First-principles data

1. triclinic FeGeSi₃₀ (P1): r2SCAN net magnetization 0.0 μB/atom
2. tetragonal La₈Ge₅Se (I4̄): r2SCAN net magnetization 0.0 μB/atom
3. monoclinic PbSiTe₂ (Pm): r²SCAN+rVV10 net magnetization 0.0 μB/atom
4. BaMn6O12 (C2/m): r²SCAN+U net magnetization 0.0 μB/atom
5. Na3B3As2O9 (P21/c): r²SCANh net magnetization 0.0 μB/atom
6. cubic ZnBe₃Te₄ (P4̄3m): r²SCAN+rVV10 net magnetization 0.0 μB/atom
7. Ba3MnNb2O9 (P-3m1): r2SCAN net magnetization 0.0 μB/atom; vs expt.: saturation moment per atom 0.3267 μB (polycrystal, in a saturating field, 1.5 K, dc magnetization up to 35 T)
8. tetragonal W₂B (I4/m): r2SCAN net magnetization 0.0 μB/atom
9. rhombohedral Sc₂HfN₂ (R3̄m): r2SCAN net magnetization 0.0 μB/atom
10. tetragonal MgCdZn₂S₄ (I4̄): r2SCAN net magnetization 0.0 μB/atom
11. cubic Co₂FeAl (Fm3̄m): r2SCAN net magnetization 1.3 μB/atom; vs expt.: saturation moment per atom 1.24 μB (Heusler)
12. orthorhombic Sc₄CO (Imma): r2SCAN net magnetization 0.0 μB/atom
13. orthorhombic HfIr₂ (Cmmm): r2SCAN net magnetization 0.0 μB/atom
14. cubic Li₃Pd₄Te (Im3̄m): r²SCAN+rVV10 net magnetization 0.0 μB/atom
15. cubic LaAlO₃: r2SCAN net magnetization 0.0 μB/atom
16. rhombohedral InAlO₃ (R3̄): r2SCAN net magnetization 0.0 μB/atom